Simulation summary

At the DFT (PBE) level, hexagonal close-packed Sr(101̄0) surface (10.9 Å film) (remark: doubtful: it includes the strain energy of another functional's geometry) shows a surface formation energy of 0.36 J/m2. At the MACE-MPA-0+D3(BJ) (machine-learned potential) level, ZnSe (P4/nmm, no. 129) shows a volume per atom of 22.7 Å³ per atom. In the lab, ZnSe (F-43m) shows a volume of 22.76 Å³/atom (diffraction). At the PBE+D3(BJ) level, Ga₆P₃Sb₂As(100) surface (C2, no. 5) (18.4 Å film) shows an E_vac − E_CBM of 3.90 eV. According to PBE0@PBE, the (11-20) surface of NaAlSSe (R3m) (12.6 Å film) has a calculated direct band gap of 3.711 eV. According to revPBE+D3(BJ), a sheet of TlGa3Ge4Te4 (Cm) (1 layer) (remark: doubtful) has an E_vac − E_VBM of 4.74 eV. At the PW91 level, AlIn₂ScO₆ (R3, no. 146) shows a calculated width of the largest electronic gap close to EF of 2.659 eV and a calculated HOMO-LUMO gap of 2.659 eV. According to DFT (PBEsol), the (010) surface of shcherbinaite (V₂O₅) (11.5 Å film) has an E_vac − E_CBM of 5.47 eV. Measurements on V2O5 (Pmmn) find an electron affinity of 6.46 eV. According to DFT (PBEsol), SrZrO3 (Imma) has an enthalpy of formation of -3.40 eV/atom. Experiment gives SrZrO3 (Pnma) a formation enthalpy of -3.6634 eV/atom (298 K). According to PET-MAD-S 1.6 (machine-learned potential), Ti(001) surface (Fm3̄m, no. 225) (12.2 Å film) has a surface formation energy of 1.72 J/m2. In experiments on Ti (P63/mmc), the mean surface energy is 1.7 J/m². At the DFT (PBE) level, GaInSe₂(110) surface (P4/mmm, no. 123) (11.3 Å film) shows a workfunction of 4.34 eV. At the r2SCAN+D3(BJ)-ATM level, the neutral oxygen vacancy (site 3 of 6) in ZrHf₃O₈ (Pmm2, no. 25) (24-atom cell, from the pure elements) (remark: doubtful: it includes the strain energy of another functional's geometry) shows a defect formation enthalpy ΔHf of 6.60 eV. At the DFT (PBE) level, a neutral hydrogen interstitial defect in ZnMgO₂ (P4̄m2, no. 115) (32-atom cell, from the pure elements) (remark: doubtful: it includes the strain energy of another functional's geometry) shows a defect formation enthalpy ΔHf of 2.07 eV.